Cu1 Hf1 S3 Tl1 [Cmcm, no. 63], temperature: 900, bands: hse06, carriers: electrons, doping: 19 | r²SCAN's bands fitted to HSE06's (with spin-orbit coupling) | HSE06 band gap of the underlying bands, including spin–orbit coupling: 1.74 eV
HfTiSn2O6 [R3] | DD-RSH-CAM with spin-orbit coupling | calculated excess of the smallest direct bandgap over the fundamental bandgap at the DD-RSH-CAM level: 0.56 eV
Cs1 Cu1 Se4 Ti1 Zn1 [Pc, no. 7] | HSEsol | calculated min. direct gap: 2.95 eV | mass density: 4.26 g/cm³
La4Ni3O8 [I4/mmm] | r²SCAN+U | E_f: -2.72 eV/atom
Ru4 Sc3 Sn1 [P4/mmm, no. 123] | DFT (r2SCAN) | E_f: -0.54 eV/atom
Ba1 Ir2 O6 Sn1 [C2/m, no. 12], temperature: 300 | hybrid DFT (HSE06) | phonon thermal conductivity in the direction of highest conductivity at 300 K from HSE06 Boltzmann transport calculations: 18.31 W/m-K | orientation-averaged phonon thermal conductivity at 300 K excluding phonon-isotope scattering (BTE with the HSE06 hybrid functional): 12.18 W/m-K | relative contribution of four-phonon processes to the scattering of heat-carrying modes at 300 K, from the Boltzmann transport equation with HSE06: 6.9 % | κ-weighted median phonon MFP (HSE06, BTE, 300 K): 28.3 nm | phonon thermal conductivity along a at 300 K from the BTE with HSE06 force constants: 18.30 W/m-K | lattice thermal conductivity along the b axis at 300 K from the Boltzmann transport equation with HSE06: 14.72 W/m-K
Ge4 O9 Sr1 [P321, no. 150] | hybrid DFT (HSE06) | volume: 12.8 A^3/atom; vs experimental value: volume = 12.60 Å³/atom (293 K, diffraction)
O5 Sc2 Zr1 [Cmcm, no. 63], temperature: 300 | Boltzmann equation in the hybrid HSE06 | average κ_L at 300 K (HSE06, BTE): 13.35 W/m-K | lattice thermal conductivity along the least conductive direction at 300 K (BTE, HSE06): 11.11 W/m-K | max/min LTC anisotropy at 300 K (DFT-HSE06 + BTE): 1.34 | HSE06-BTE average phonon linewidth normalized by frequency at 300 K: 1.56 % | κ_C/(κ_P + κ_C) at 300 K (phonon BTE, HSE06): 3.62 %
K2NiF5 [Pnma] | r²SCAN+U | magnetic moment per atom: 0.00 μB/atom
chalcopyrite CuBS2 | r²SCAN+rVV10 | volume: 13.9 A^3/atom
O8 Ti3 Zn2 [C2/m, no. 12] | r²SCANh | calculated min. direct gap: 3.79 eV | mass density: 4.66 g/cm³ | decomposition energy ΔE_d (compound minus competing phases): 48 meV/atom; vs experimental value: ZnTi1.5O4 (alloy, spinel, Fd-3m): density = 4.52 g/cm³ (X-ray density)
Cd2 Cs1 Mg1 Rb1 Te4 [Pbam, no. 55], (010)-oriented surface | r²SCAN+rVV10 | γ_surf: 0.33 J/m²